First-principles data

MgAgAs-type PdErSb
functional: PBE0
elastic stiffness constant C33: 158 GPa
elastic stiffness constant C44: 56.6 GPa
elastic stiffness constant C66: 56.6 GPa

rock-salt EuSe [Fm-3m, no. 225]
functional: r²SCAN
elastic stiffness constant C33: 121 GPa
elastic stiffness constant C44: 24.3 GPa
elastic stiffness constant C66: 24.3 GPa
experimental value: C44 22.8 GPa (NaCl type, single crystal)

antifluorite Na2S
functional: LDA
elastic stiffness constant C33: 61.0 GPa
elastic stiffness constant C44: 19.9 GPa
elastic stiffness constant C66: 19.9 GPa
experimental value: C44 21.3 GPa (antifluorite)

cubic TiBaO3 [Pm-3m, no. 221]
functional: revPBE
elastic stiffness constant C33: 262 GPa
elastic stiffness constant C44: 115 GPa
elastic stiffness constant C66: 115 GPa
experimental value: C44 108 GPa (cubic, single crystal, paraelectric phase)

MAX-phase Ti2GeC
functional: PBE+D3
elastic stiffness constant C33: 317 GPa
elastic stiffness constant C44: 134 GPa
elastic stiffness constant C66: 114 GPa

Al2Be3Si6O18 [P6/mcc, no. 192]
functional: revTPSS
elastic stiffness constant C33: 274 GPa
elastic stiffness constant C44: 61.0 GPa
elastic stiffness constant C66: 83.7 GPa
experimental value: C33 257 GPa (beryl), C44 66 GPa (beryl, single crystal, adiabatic), C66 86.6 GPa (beryl, single crystal, bending and twisting rods)

antifluorite Be2C
functional: vdW-DF3-opt2
elastic stiffness constant C33: 579 GPa
elastic stiffness constant C44: 210 GPa
elastic stiffness constant C66: 210 GPa

perovskite TiYO3 [Pnma, no. 62]
functional: PBE+D3
elastic stiffness constant C33: 294 GPa
elastic stiffness constant C44: 68.7 GPa
elastic stiffness constant C66: 97.9 GPa

fluorite-type In2Au
functional: r2SCANh
elastic stiffness constant C33: 94.4 GPa
elastic stiffness constant C44: 25.2 GPa
elastic stiffness constant C66: 25.2 GPa

bct In
functional: vdW-DF3-opt2
elastic stiffness constant C33: 44.2 GPa
elastic stiffness constant C44: 4.7 GPa
elastic stiffness constant C66: 5.0 GPa
experimental value: C33 44.4 GPa (single crystal, 293 K), C44 6.51 GPa (tetragonal, single crystal, 300 K, adiabatic), C66 12.1 GPa (body-centered tetragonal, single crystal, 298 K, adiabatic)

CdSiP2 [I-42d, no. 122]
functional: vdW-DF3-opt2
elastic stiffness constant C33: 104 GPa
elastic stiffness constant C44: 53.1 GPa
elastic stiffness constant C66: 50.3 GPa

rock-salt ZrC [Fm-3m, no. 225]
functional: revTPSS
elastic stiffness constant C33: 492 GPa
elastic stiffness constant C44: 153 GPa
elastic stiffness constant C66: 153 GPa
experimental value: C44 160 GPa (rock salt (B1))

alpha-Cr2O3
functional: MS2
elastic stiffness constant C33: 353 GPa
elastic stiffness constant C44: 157 GPa
elastic stiffness constant C66: 107 GPa
experimental value: C33 362 GPa (eskolaite, 298 K), C44 159 GPa (single crystal)

gamma-CuBr
functional: revPBE+D3
elastic stiffness constant C33: 57.7 GPa
elastic stiffness constant C44: 13.4 GPa
elastic stiffness constant C66: 13.4 GPa
experimental value: C44 14.7 GPa

YAG (Al5Y3O12) [Ia-3d, no. 230]
functional: revTPSS
elastic stiffness constant C33: 319 GPa
elastic stiffness constant C44: 106 GPa
elastic stiffness constant C66: 106 GPa
experimental value: C44 115 GPa (ultrasonic velocities)

PdCrO2 [R-3m]
functional: LAK
elastic stiffness constant C33: 494 GPa
elastic stiffness constant C44: 44.8 GPa
elastic stiffness constant C66: 81.1 GPa

zinc-blende ZnS [F-43m]
functional: r2SCAN+D4
elastic stiffness constant C33: 109 GPa
elastic stiffness constant C44: 50.5 GPa
elastic stiffness constant C66: 50.5 GPa
experimental value: C44 44.6 GPa (cubic)

rock-salt SmTe, 4f in valence
functional: B3LYP
elastic stiffness constant C33: 73.4 GPa
elastic stiffness constant C44: 16.6 GPa
elastic stiffness constant C66: 16.6 GPa

uvarovite (Cr2Ca3Si3O12)
functional: PBE+U
elastic stiffness constant C33: 274 GPa
elastic stiffness constant C44: 76.5 GPa
elastic stiffness constant C66: 76.5 GPa
experimental value: C44 84 GPa (uvarovite, garnet, single crystal, 298 K)

η-Ni3Ti [P6_3/mmc, no. 194]
functional: vdW-DF3-opt2
elastic stiffness constant C33: 379 GPa
elastic stiffness constant C44: 88.2 GPa
elastic stiffness constant C66: 106 GPa

CaCu5-type Ni5La
functional: BLYP
elastic stiffness constant C33: 219 GPa
elastic stiffness constant C44: 48.9 GPa
elastic stiffness constant C66: 36.0 GPa
experimental value: C33 230 GPa (hexagonal), C44 59.9 GPa (hexagonal)

InAs
functional: LAK
elastic stiffness constant C33: 78.6 GPa
elastic stiffness constant C44: 37.4 GPa
elastic stiffness constant C66: 37.4 GPa
experimental value: C44 39.5 GPa (293 K)

sodium β-alumina (Al11NaO17)
functional: RPBE
elastic stiffness constant C33: 242 GPa
elastic stiffness constant C44: 39.5 GPa
elastic stiffness constant C66: 89.1 GPa
experimental value: C33 245 GPa (beta alumina, single crystal, inelastic neutron scattering), C44 50 GPa (beta alumina, single crystal, inelastic neutron scattering), C66 108 GPa (beta alumina, single crystal, optical interferometry)

orthorhombic PbCsBr3
functional: BLYP
elastic stiffness constant C33: 20.3 GPa
elastic stiffness constant C44: 4.9 GPa
elastic stiffness constant C66: 5.8 GPa

phenakite (Be2SiO4)
functional: vdW-DF3-opt2
elastic stiffness constant C33: 383 GPa
elastic stiffness constant C44: 84.1 GPa
elastic stiffness constant C66: 88.8 GPa
experimental value: C33 391 GPa, C44 91.4 GPa (phenacite, single crystal, 298 K)

beta-AlCo
functional: r2SCANh
elastic stiffness constant C33: 292 GPa
elastic stiffness constant C44: 157 GPa
elastic stiffness constant C66: 157 GPa

rock-salt TiC
functional: AM05
elastic stiffness constant C33: 562 GPa
elastic stiffness constant C44: 173 GPa
elastic stiffness constant C66: 173 GPa
experimental value: C44 178 GPa (single crystal, 298 K)

cubic EuF2
functional: r2SCAN+D3
elastic stiffness constant C33: 126 GPa
elastic stiffness constant C44: 31.8 GPa
elastic stiffness constant C66: 31.8 GPa
experimental value: C44 31.7 GPa (fluorite, single crystal, 77 K, ultrasonic)

NdB6 [Pm-3m, no. 221]
functional: rVV10
elastic stiffness constant C33: 456 GPa
elastic stiffness constant C44: 68.1 GPa
elastic stiffness constant C66: 68.1 GPa
experimental value: C44 59 GPa (single crystal, 200 K, ultrasonic)

cubic ScF3
functional: PBE+D3
elastic stiffness constant C33: 241 GPa
elastic stiffness constant C44: 18.1 GPa
elastic stiffness constant C66: 18.1 GPa

galaxite (Al2MnO4)
functional: r2SCAN+D4
elastic stiffness constant C33: 281 GPa
elastic stiffness constant C44: 105 GPa
elastic stiffness constant C66: 105 GPa
experimental value: C44 124.9 GPa (single crystal, Brillouin scattering)

B1 LiCl
functional: r²SCAN
elastic stiffness constant C33: 63.3 GPa
elastic stiffness constant C44: 27.0 GPa
elastic stiffness constant C66: 27.0 GPa
experimental value: C44 24.6 GPa (NaCl structure, single crystal, 298 K, adiabatic, ultrasonic)